Calculated properties

compound & space group & functional & r2SCAN-based critical temperature within the isotropic Migdal–Eliashberg formalism [K] & measured \\
\hline
YPdGa2 & Cmcm & isotropic Eliashberg theory in r2SCAN & 0.1 & - \\
Nd2Zn2In3 & Cmcm & isotropic Eliashberg theory in r2SCAN & 0.0 & - \\
tetragonal Ti₄CO & I-4m2, No. 119 & isotropic Eliashberg theory in r2SCAN & 1.6 & - \\
niobium tin carbide MAX phase & - & isotropic Eliashberg theory in r2SCAN & 1.1 & superconducting temperature 7.8 K \\
Y5Se4S & R-3m & isotropic Eliashberg theory in r2SCAN & 5.3 & - \\
monoclinic Zr₈C₃O₂ & C2/m, No. 12 & isotropic Eliashberg theory in r2SCAN & 2.1 & - \\
Ho7S8 & Fm-3m & isotropic Eliashberg theory in r2SCAN & 0.3 & - \\
trigonal Dy₃P₂Se & P-3m1, No. 164 & isotropic Eliashberg theory in r2SCAN & 0.0 & - \\
orthorhombic Zr₃GeN & Cmcm, No. 63 & isotropic Eliashberg theory in r2SCAN & 0.2 & - \\
hexagonal ThRhSn & P-62m, No. 189 & isotropic Eliashberg theory in r2SCAN & 0.0 & - \\
D022 HfGa3 & I4/mmm & isotropic Eliashberg theory in r2SCAN & 0.0 & - \\
orthorhombic SmPdGe & Pnma, No. 62 & isotropic Eliashberg theory in r2SCAN & 2.8 & - \\
Sc5CO5 & C2/m & isotropic Eliashberg theory in r2SCAN & 0.0 & - \\
CrB-type tungsten monoboride & - & isotropic Eliashberg theory in r2SCAN & 5.7 & superconducting temperature 2.8 K (by magnetic measurements) \\
Ti2InN & P63/mmc & isotropic Eliashberg theory in r2SCAN & 1.0 & superconducting temperature 7.3 K (Cr2AlC type, polycrystal, resistivity) \\
cubic Y₃Ni₆Ga₂ & Im-3m, No. 229 & isotropic Eliashberg theory in r2SCAN & 0.3 & - \\
IrTe2 & P-3m1 & isotropic Eliashberg theory in r2SCAN & 5.2 & - \\
cubic Ni₂TaAl & Fm-3m, No. 225 & isotropic Eliashberg theory in r2SCAN & 4.1 & - \\
rhombohedral ScGa₂S₄ & R-3m, No. 166 & isotropic Eliashberg theory in r2SCAN & 2.1 & - \\
orthorhombic ScHf₃ & Cmcm, No. 63 & isotropic Eliashberg theory in r2SCAN & 0.0 & - \\
tetragonal Rh₈Ir & I4/mmm, No. 139 & isotropic Eliashberg theory in r2SCAN & 0.5 & - \\
TaNbB3 & Cmcm & isotropic Eliashberg theory in r2SCAN & 1.2 & - \\
monoclinic Ta₅W₁₁ & Pm, No. 6 & isotropic Eliashberg theory in r2SCAN & 0.0 & - \\
orthorhombic Ti₄GeN₂ & Cmcm, No. 63 & isotropic Eliashberg theory in r2SCAN & 0.1 & - \\